Computed values

Crystal & Symmetry & Case & Functional & Remark & Cell volume per atom [A^3/atom] & experiment \\
\hline
CrWN2 & Cm & - & DFT (PBEsol) & - & 10 & - \\
wurtzite MgTe & - & - & DFT (PBE) & - & 34 & volume = 32.42 Å³/atom (diffraction) \\
Ga5AlAs3Sb3 & P3m1 & - & MACE-MPA-0 (machine-learned potential) & - & 27 & - \\
CO$_{6}$Sn$_{2}$ & C222 & - & DFT (PBE) & - & 17 & - \\
Cd$_{5}$Ni$_{5}$Sr$_{2}$ & P$\bar{6}$m2 & - & DFT (PBE) & - & 20 & - \\
BaPtSn & P$\bar{6}$m2 & - & DFT (PBEsol) & - & 29 & - \\
Mo$_{3}$RuSi$_{8}$ & Cmmm & uniaxial strain ε = -2% along [010] & PET-OMat-S (machine-learned potential) & - & 15 & - \\
HfO$_{4}$Sn & P$\bar{4}$m2 & - & DFT (PBE) & - & 12 & - \\
Cl$_{4}$CuI$_{2}$Sr$_{2}$ & I4/mmm & - & CHGNet 0.3.0 (machine-learned potential) & doubtful: it relaxed to a cell whose proportions differ from the given one's by over 8% & 32 & - \\
RuCu & P3m1 & - & MACE-MPA-0 (machine-learned potential) & - & 13 & - \\
Sn3GeSi2N8 & Pm & -0.75% biaxial strain in the (001) plane & DFT (PBE) & - & 14 & - \\
rutile (O$_{2}$Ti) & - & 6 GPa & DFT (PBE) & - & 10 & O2Ti (P42/mnm) at ambient pressure: volume = 10.40 Å³/atom (diffraction) \\